At the r2SCAN level, TaTiN2 (space group P321) shows a volume of 10.9 Å³ per atom.
At the vdW-DF-cx level, ZrTiSi (space group P4/nmm) shows a density of states within about 0.4 eV of the Fermi level of 0.850 states/eV per atom.
According to r2SCAN, LaScCu2O2Te2 (space group P4mm) has a volume of 18.7 Å³ per atom.
At the PBEsol level, MoIr (space group P4/mmm) (at the lattice parameters of VIr) shows a lowest optical phonon at the zone centre (negative if imaginary) of 177.8 cm⁻¹.
According to PBEsol, BeCd₃Se₂Te₂ (space group Fmm2) (remark: doubtful) has a static permittivity of 11.4.
According to rSCAN, BeHgSn₂As₄ (space group I4̄) (remark: doubtful: it includes the strain energy of another functional's geometry) has an energy of formation of -0.13 eV per atom.
When Rh (Fm-3m) is measured, the volume is 13.75 Å³/atom (diffraction). According to GFN1-xTB (tight binding), metallic rhodium (Rh) (space group P6₃/mmc) has a volume of 14.3 Å³ per atom.
At the r2SCAN level, Al₂InP₃ (space group P6₃22) shows a density of states within about 0.4 eV of the Fermi level of 0.279 states/eV per atom.